ScCo2ZnGe2 (scandium cobalt zinc germanide) (P-3m1, no. 164) by MACE-MPA-0 (machine-learned potential) → mean atomic volume 14.7 Å^3/atom
Cs2TcBr6 (cesium technetium bromide) (Fm-3m, no. 225) by r2SCAN → mean atomic volume 34.2 Å^3/atom
Ti2WGe2 (titanium tungsten germanide) (P4/mbm, no. 127) by r2SCAN → mean atomic volume 15.5 Å^3/atom
Sr4In2Au6Sn3Ge5 (Fmm2, no. 42) by HSE06 → mean atomic volume 23.5 Å^3/atom
Zr3TiSi4O16 (C2, no. 5) by MACE-MPA-0+D3(BJ) (machine-learned potential) → mean atomic volume 9.8 Å^3/atom
MgYRh (Pnma) by r2SCAN+SOC → mean atomic volume 20.6 Å^3/atom
PdCu6 (P4/mmm) by EAM (force field) (remark: doubtful: it relaxed to a cell whose proportions differ from the given one's by over 8%) → mean atomic volume 13.4 Å^3/atom
HgZn4Te5 (mercury zinc telluride) (I-4m2, no. 119) by Stillinger-Weber (force field) → mean atomic volume 29.4 Å^3/atom
CsRu2As2 (cesium ruthenium arsenide) (I4/mmm, no. 139) by BEEF-vdW → mean atomic volume 25.3 Å^3/atom
RhPt3 (Pm-3m) by PET-MAD-S 1.6 (machine-learned potential) → mean atomic volume 15.0 Å^3/atom
CoPt7Ge4 (cobalt platinum germanide) (Pm, no. 6) by r2SCAN → mean atomic volume 15.1 Å^3/atom
La4Al2O (lanthanum aluminum oxide) (I4/mmm, no. 139) by HSE06 → mean atomic volume 28.8 Å^3/atom
Ag6InSb (silver indium antimonide) (I4/mmm, no. 139) by PET-OMAD-S (machine-learned potential) → mean atomic volume 18.5 Å^3/atom
BaSrSbCl (R3m) by r2SCAN → mean atomic volume 37.6 Å^3/atom
Zr2TiV3N8 (Cm) by PET-OMat-S (machine-learned potential) → mean atomic volume 10.0 Å^3/atom
Ta4HfV3C6 (tantalum hafnium vanadium carbide) (P1, no. 1) by r2SCAN → mean atomic volume 11.8 Å^3/atom
intermetallic Pd5Ag3 (Fmmm, no. 69) by r2SCAN → mean atomic volume 15.7 Å^3/atom
Ti4Mn4Co4Sn3Ge (P-43m, no. 215) by PBEsol → mean atomic volume 13.0 Å^3/atom
intermetallic IrRh2Co3Ni2 (C2/m, no. 12) by r2SCAN → mean atomic volume 12.3 Å^3/atom
Nb2PtAl3 (P63/mmc) by PBEsol → mean atomic volume 15.4 Å^3/atom
SrSc2S4 (strontium scandium sulfide) (Cmcm, no. 63) by PBEsol → mean atomic volume 21.0 Å^3/atom; vs experimental value: SrSc2S4 (Pnma): volume = 21.44 Å³/atom (diffraction)
Au3In (Fmmm) by r2SCAN → mean atomic volume 18.4 Å^3/atom; vs experimental value: Au3In (Pmmn): volume = 17.98 Å³/atom (diffraction)
BaLa2Se3 (barium lanthanum selenide) (P-3m1, no. 164) by r2SCAN → mean atomic volume 30.7 Å^3/atom
Sc4Si2N (I4/mmm, no. 139) by r2SCAN → mean atomic volume 18.1 Å^3/atom
Ga6N2P3As (Cm, no. 8) by PET-OMat-S+D3(BJ) (machine-learned potential) → mean atomic volume 17.3 Å^3/atom
intermetallic La2Ni2Ga (C2/c, no. 15) by PET-OMat-S (machine-learned potential) → mean atomic volume 20.8 Å^3/atom
LaCu2GaGe (lanthanum copper gallium germanide) (P4/nmm, no. 129) by PET-MAD-S 1.6 (machine-learned potential) → mean atomic volume 17.9 Å^3/atom
Ba4Ni4SiGe7 (Cm, no. 8) by PET-OMat-S (machine-learned potential) → mean atomic volume 22.0 Å^3/atom
intermetallic Co12Cu3Pd (P-6m2, no. 187) by EAM (force field) → mean atomic volume 11.5 Å^3/atom
intermetallic Mo3Pt5 (Cmmm, no. 65) by r2SCAN → mean atomic volume 15.2 Å^3/atom
Na2AlScTeSe3 (C2/m, no. 12) by PET-OMat-S (machine-learned potential) → mean atomic volume 24.3 Å^3/atom
Mn6CoNiP8 (manganese cobalt nickel phosphide) (Cm, no. 8) by PBEsol → mean atomic volume 11.1 Å^3/atom